Within r²SCAN, Ca3GeO (space group Imma) is found to have a computed direct band gap of 0.386 eV. In experiments on it, the optical gap is 0.8 eV (from a Tauc plot for a direct gap, at room temperature, by diffuse reflectance, on a pressed powder).
Ba₂AgCuTe₂F₂ (space group P4̄m2) (under 1 GPa pressure) was studied in LDA, where its computed direct band gap equals 1.176 eV.
NaLiBe₂Sb₂ (space group P3̄m1) (+3.6% strain applied along the [112̄0] axis) was studied in AM05, where its computed direct band gap equals 1.014 eV.
Within LAK, Rb₅KO₂Te (space group P4/mmm) is found to have a computed direct band gap of 0.302 eV.
Within PBE0, GeSi₂ (space group I4̄m2) (+1.2% strain applied along the [001] axis) is found to have a computed direct band gap of 1.943 eV.
Within r2SCAN0, orthorhombic lanthanum indate (space group Pnma) is found to have a computed direct band gap of 5.621 eV.
Rb₂Au₂Se₃S (space group Amm2) was studied in r2SCAN+SOC, where its computed direct band gap equals 1.485 eV.
Within TASK, scheelite-type zirconium silicate (under biaxial strain of +0.8% in the (001) plane) is found to have a computed direct band gap of 5.485 eV.